Calculated properties

We ran MACE-MPA-0 (machine-learned potential) on NaMnAs in P4/nmm (shear strain of +2.25% between the [110] and [001] directions) (remark: doubtful: it relaxed to a cell whose proportions differ from the given one's by over 8%) and found that its strain energy is 0.694 meV atom⁻¹ and its τ is 0.509 GPa.
When MgZn<sub>3</sub>O<sub>4</sub> in P3m1 ((11-20) biaxial strain, ε = -1.2%) is calculated with PBEsol, the V/N is 12 Å³ per atom.
When Ba<sub>2</sub>AlTaSe<sub>6</sub> in P4/mmm (external pressure of 1 GPa) is calculated with PBE, the ΔV/V is -1.721 %.
We ran PBE on NbTiSi2 in Cmmm and found that its V/N is 15 Å³ per atom.
We ran r²SCAN+rVV10 on PdMoTe<sub>4</sub> in P2/m and found that its V/N is 26 Å³ per atom.
When WMoS<sub>2</sub>Te<sub>2</sub> in P3m1 ((0001) biaxial strain, ε = +3%) is calculated with HSE06@PBE, the computed lowest direct bandgap is 1.645 eV.
We ran PBE on anti-CdI2-type Ti2O in P-3m1 (-3% biaxial strain in the (0001) plane) and found that its out-of-plane strain normal to (0001) is 2.095 %.
When AlInN<sub>2</sub> in P4/mmm is calculated with PBE, the V/N is 11 Å³ per atom.
When LuNiP in F-43m is calculated with PET-OMat-S+D3(BJ) (machine-learned potential), the V/N is 16 Å³ per atom.
When CdSnSi<sub>2</sub>O<sub>7</sub> in C2 ((001) biaxial strain, ε = +1.5%) is calculated with PBE, the V/N is 13 Å³ per atom.
We ran PBEsol on TiSiO<sub>4</sub> in P2<sub>1</sub> (using the GeSiO<sub>4</sub> cell parameters) and found that its computed lowest direct bandgap is 4.086 eV.
When Cu<sub>2</sub>ScGaO<sub>4</sub> in P-3m1 is calculated with PBEsol, the ρ<sub>calc</sub> is 5.416 g cm⁻³, the average distance from each atom to its closest neighbor is 1.879 angstrom, the a is 3.087 angstrom, the unit cell dimension c is 11.36 angstrom and the mean bond length between the Sc site and its 6 nearest neighbours is 2.073 angstrom.
When Na2Cd3Te4 in P-43m is calculated with revPBE, the hole eff. mass (directional harmonic avg.) is 0.291 m_e.
When InMnF3 in R3m is calculated with LAK, the largest on-site spin moment is 4.629 μ_B.
We ran MACE-MPA-0 (machine-learned potential) on W2C in Pbcn (-1.6% biaxial strain in the (001) plane) and found that its strain energy is 11.12 meV atom⁻¹ and its mean in-plane normal stress in the tension-positive convention is -8.941 GPa.
We ran HSE06@PBE on La2MoO6 in P-31m and found that its computed bandgap energy is 3.5 eV. When La2MoO6 (I-42m) is measured, the band gap is 3.65 eV (powder, absorption edge from reflection spectrum).
When La<sub>5</sub>Bi<sub>3</sub> in P6<sub>3</sub>/mcm is calculated with AM05 (remark: doubtful), the N(E) within ~0.4 eV of E<sub>F</sub> is 1.034 states/eV per atom.
We ran PBEsol on Al3PAs2 in P3m1 (at 1 GPa) and found that its a is 3.950 angstrom, its unit cell dimension c is 9.677 angstrom, its ρ<sub>calc</sub> is 3.324 g cm⁻³, its average distance from each atom to its closest neighbor is 2.403 angstrom, its shortest bond length from As to its first coordination sphere is 2.431 angstrom and its distance from As to its farthest first-shell neighbor is 2.448 angstrom.
We ran PBEsol on LiAlSe2 in R3m and found that its m<sub>e</sub>* is 0.18 m_e.
We ran rVV10 on YNbO<sub>4</sub> in P-4m2 (external pressure of 4 GPa) (remark: doubtful) and found that its hole eff. mass (directional harmonic avg.) is 1.385 m_e.
When HfZrSi2O8 in C222 is calculated with PET-OMat-S (machine-learned potential), the V/N is 12 Å³ per atom.
When TaNbO<sub>5</sub> in I4mm is calculated with HSE06, the computed lowest direct bandgap is 2.653 eV.
We ran PBEsol on SnSi7C4Ge4 in P3m1 (at 10 GPa) (remark: doubtful: the cells may differ in a second way, such as a distortion that only some of them made, so their differences needn't come from the stated change) and found that its a is 2.958 angstrom, its unit cell dimension c is 29.27 angstrom, its ρ<sub>calc</sub> is 4.896 g cm⁻³, its average distance from each atom to its closest neighbor is 2.063 angstrom, its shortest bond length from Ge to its first coordination sphere is 2.427 angstrom and its distance from Ge to its farthest first-shell neighbor is 2.947 angstrom.
We ran PET-OMat-S (machine-learned potential) on Ge<sub>2</sub>BiSbS<sub>5</sub> in Cm (ε_[001] = -0.5%, uniaxial) and found that its strain energy is 1.628 meV atom⁻¹ and its axial stress under uniaxial loading (tensile positive) is 0.841 GPa.